Calculated properties

PBEsol predicts that BaTeI (Immm) (remark: without LO-TO splitting) has a highest Γ-point phonon frequency of 180 1/cm. PBEsol gives potassium indium double tungstate (P-3m1) (remark: without LO-TO splitting) a highest Γ-point phonon frequency of 998 1/cm. PBEsol predicts that ScPtPdIn (F-43m) (under biaxial strain of -1.2% in the (111) plane) (remark: without LO-TO splitting) has a highest Γ-point phonon frequency of 229 1/cm. PBEsol predicts that orthorhombic lanthanum orthotantalate (under biaxial strain of -1.2% in the (010) plane) (remark: without LO-TO splitting) has a highest Γ-point phonon frequency of 823 1/cm. Experiment gives unstrained LaTaO4 (P21/c) a highest zone-centre phonon of 832 cm⁻¹ (polycrystal, 97.5% dense, infrared reflectivity fit). LDA gives WZ gallium monoarsenide (remark: without LO-TO splitting) a highest Γ-point phonon frequency of 275 1/cm. When GaAs (P63mc) is measured, the highest zone-centre phonon is 267 cm⁻¹ (nanostructure, Raman scattering at room temperature). PBEsol predicts that TiV2C (Cmcm) (remark: without LO-TO splitting) has a highest Γ-point phonon frequency of 552 1/cm. PET-MAD-S 1.6 (machine-learned potential) predicts that Sr2CuZn (R3m) (under uniaxial strain of +1.2% in the [11-20] direction) (remark: without LO-TO splitting) has a highest Γ-point phonon frequency of 165 1/cm. HSE12s gives cubic perovskite BaMoO3 (under uniaxial strain of +0.5% in the [001] direction) (remark: without LO-TO splitting) a highest Γ-point phonon frequency of 559 1/cm.